NbVO5 in Cm
functional: GW (G₀W₀@PBE)
theoretical band gap: 3.15 eV

sodium niobium oxide in Amm2, no. 38
functional: r2SCAN meta-GGA
theoretical band gap: 2.56 eV
measured: NaNbO3 (Pbcm): band gap 3.28 eV (approximate)

caesium oxide in R-3m, no. 166, +3% shear strain between [0001] and [1-100]
functional: PBE0@PBE
theoretical band gap: 2.50 eV
measured: Cs2O (R-3m): band gap 2.1 eV (n-type, approximate)

scandium niobate in P-4m2, no. 115
functional: GW (G₀W₀@PBE)
theoretical band gap: 2.93 eV
measured: ScNbO4 (monoclinic wolframite-type, P2/c): band gap 4.8 eV (powder, UV-vis diffuse reflectance)

PbSi2C3 in Imm2, no. 44, +2.4% uniaxial strain along [010], other dimensions held
functional: PBEsol+D3(BJ)
theoretical band gap: 0.36 eV

LiBa2LaTi4O12 in I4/mmm, no. 139
functional: r²SCAN0
theoretical band gap: 4.49 eV

Pb2SeCTe5 in P3m1, no. 156, on the lattice of Ge2SeCTe5
functional: rVV10
theoretical band gap: 0.00 eV

NbW2Mo3 in C2/m, +0.8% biaxial strain in the (010) plane
functional: rev-vdW-DF2
theoretical band gap: 0.00 eV

SiIn in Fm-3m, no. 225
functional: r2SCAN meta-GGA
theoretical band gap: 0.00 eV

Pb2Si4CGe5 in P3m1, no. 156
functional: DFT (PBEsol)
theoretical band gap: 0.00 eV

ordered Ge0.625Si0.375 in P3m1, no. 156, at 1.5 GPa
functional: PBE0
theoretical band gap: 1.55 eV

tetragonal BTO, +1.2% biaxial strain in the (110) plane
functional: DFT (PBEsol)
theoretical band gap: 1.76 eV
measured: unstrained BaTiO3 (tetragonal, P4mm): band gap 3.3 eV

TaSbO5 in I4mm, no. 107
functional: HSE06@PBE
theoretical band gap: 3.80 eV

iron diantimonide in Pnnm, no. 58
functional: DFT-LDA
theoretical band gap: 0.00 eV
measured: band gap 0.03 eV (marcasite, orthorhombic Pnnm, single crystal, four-probe resistivity)

ScBCO, nanosheet
functional: HSE03
theoretical band gap: 1.00 eV

ordered GeS0.125Se0.375Te0.5 in Pm, no. 6, +2.4% uniaxial strain along [010], other dimensions held
functional: HSE06@PBE
theoretical band gap: 0.85 eV